DFT results

InAlN2 in P3m1, +0.75% (0001) biaxial strain by GW (G₀W₀@PBE) => theoretical smallest direct gap 2.057 eV; vs measured: Al0.5In0.5N (alloy, wurtzite, P63mc): optical gap = 2.56 eV (film, sputtered on sapphire, degenerate n-type 10^20-10^21 cm-3, Burstein-Moss shifted)
Si2GeO6 in C2 by DFT-PBEsol => mean distance between the germanium site and the 4 closest atoms 1.740 Å
zinc-blende GaAs in F-43m, +1.5% biaxial strain in the (001) plane by PET-OMat-S (machine-learned potential) => energy relative to the unstrained structure 3.129 meV atom⁻¹, direction-averaged in-plane stress σip (positive for tension) 1.403 GPa
Ru3Pt in Pmm2, under uniaxial strain of -0.8% in the [010] direction by DFT-PBE => theoretical VBM–CBM gap 0.00 eV
mercury telluride in I-4m2 by DFT-PBEsol (remark: doubtful: the k-mesh, or the interpolation on it, may be too coarse) => a 5.886 Å, c-axis length 3.079 Å, nearest-neighbor distance averaged over all atoms 3.042 Å
BiSbSTe2 in R3m, -2% biaxial strain in the (0001) plane by DFT (LDA) (remark: doubtful: the gap is so narrow that the bands may be inverted) => electron effective mass 0.11 m₀
MnRh2Lu in Fm-3m, constrained to the MnRh2Ti lattice by DFT-PBEsol => magnetic moment 1.03 μB per atom
Ge5Si in P3m1, +0.75% biaxial strain in the (11-20) plane by DFT-PBE => (11-20) out-of-plane strain -0.297 %
Cd3Pb3S5Se in P3m1 by DFT-r2SCAN => harmonic average of the effective mass of holes over crystal directions 1.333 m₀
In6N5P in P3m1 by GFN1-xTB (tight binding) => mean atomic volume 18.8 Å³/atom
α-GeTe in R3m by DFT-PBE => mean atomic volume 27.9 Å³/atom; vs measured: GeTe (Fm-3m): volume = 27.27 Å³/atom (diffraction)
CdCo2O4 in Pmmn by DFT-r2SCAN => mean atomic volume 10.6 Å³/atom
MgSn2O3, isolated sheet by DFT-PBE => CBM depth below vacuum 2.61 eV
NaTlSb2S4 in C2/m by PBE+D3 => electron effective mass 0.21 m₀
Pb2HgSn2Te5 in P4mm by SCAN (remark: doubtful: it includes the strain energy of another functional's geometry) => enthalpy of formation -0.11 eV/atom
Fe2CoPtNi4 in Pmm2, under uniaxial strain of +1.5% in the [010] direction by DFT-PBEsol => electronic DOS in a window of about ±0.2 eV centered on the Fermi energy 0.683 states/eV per atom, spin polarisation in the vicinity of the Fermi level -52.19 %, largest atomic spin magnetic moment 2.884 Bohr magnetons, energy relative to the unstrained structure 1.654 meV atom⁻¹, uniaxial tensile stress (negative in compression) 3.227 GPa
SiC in P-6m2 by PET-OMAD-S (machine-learned potential) => mean atomic volume 10.6 Å³/atom; vs measured: SiC (R3m): volume = 10.34 Å³/atom (diffraction)
Hf4Sn2SiGeO16 in Pmmm by DFT-PBE => a 6.264 Å, b-axis length 6.706 Å, c-axis length 6.737 Å, D_calc 7.675 g/cm³, nearest-neighbor distance averaged over all atoms 1.962 Å, shortest Si–neighbor distance in the first coordination shell 1.848 Å
Sr2Cu2VO5 in Immm by PBE+U => magnetic moment 0.05 μB per atom
Mo3CrN4 in P2/m by SevenNet-0 (machine-learned potential) => bulk modulus K 345 GPa
tetragonal spinel zinc manganite, under uniaxial strain of -1.2% in the [001] direction by DFT-PBE (remark: not the ground state) => largest atomic spin magnetic moment 3.827 Bohr magnetons
Si3Ge5 in P-43m by DFT (LDA) => mean atomic volume 20.9 Å³/atom
Sn2ZnO3 in P4/nmm by rev-vdW-DF2 => enthalpy of formation -1.35 eV/atom
beta-Ga2O3 in C2/m, +3% uniaxial strain along [010], other dimensions held by DFT-PBE => nearest-neighbor distance averaged over all atoms 1.901 Å, shortest Ga–neighbor distance in the first coordination shell 1.866 Å, longest Ga–neighbour distance in the first coordination sphere 2.158 Å